* AlB2-type HfB2 (P6/mmm): DFT-PBEsol volume 10 Å³ per atom [experimental value: volume 9.90 Å³/atom (diffraction)]
* Sr2Fe2O5 (Pbcm), +1.6% uniaxial strain along [010]: DFT-r2SCAN volume 14 Å³ per atom [experimental value: unstrained Sr2Fe2O5 (Ima2): volume 13.57 Å³/atom (diffraction)]
* Au8Ag2InGa (C2/m), Immm order: PET-MAD-S 1.6 (machine-learned potential) volume 18 Å³ per atom
* RuPd8 (I4/mmm): r2SCAN+D3(BJ)-ATM volume 15 Å³ per atom